Simulation summary

When ZnO (P63mc) is measured, the formation enthalpy is -348 kJ/mol (298 K). PBE+D3(BJ) predicts that rock-salt ZnO (Fm-3m) has an E_f of -1.34 eV per atom. PBE gives InSc2BN4 (I-4m2) an E_f of -0.45 eV per atom. PBE+rVV10L gives TaReS3Se (#156) (remark: doubtful: it includes the strain energy of another functional's geometry) an E_f of -0.69 eV per atom. LAK predicts that Sn3MoSe8 (#187) (remark: doubtful: it includes the strain energy of another functional's geometry) has an E_f of -0.08 eV per atom. r²SCAN+D3(BJ) gives Ag3AlGa2S3Se3 (#8) an E_f of -0.30 eV per atom. PBE+U predicts that CuNiTi2F11 (#12) has an E_f of -3.09 eV per atom. MACE-MPA-0 (machine-learned potential) predicts that titanium orthosilicate (TiSiO4) (#150) has an E_f of -3.05 eV per atom. Experiment gives ZnSe (F-43m) a formation enthalpy of -163 kJ/mol (298 K). LDA gives zinc selenide (ZnSe) (#129) an E_f of -0.48 eV per atom. PBEsol predicts that Pb4SSe3 (#123) has an E_f of -0.53 eV per atom. PBE gives Fe6CoPt (#123) an E_f of -0.06 eV per atom. In experiments on Ti2N (P42/mnm), the formation enthalpy is -397.4 kJ/mol, or -1.373 eV/atom (handbook value quoted as experimental). SCAN predicts that delta′-dititanium nitride (remark: doubtful: it includes the strain energy of another functional's geometry) has an E_f of -1.46 eV per atom. r2SCAN gives Au4NBr (I-4m2) an E_f of 0.55 eV per atom.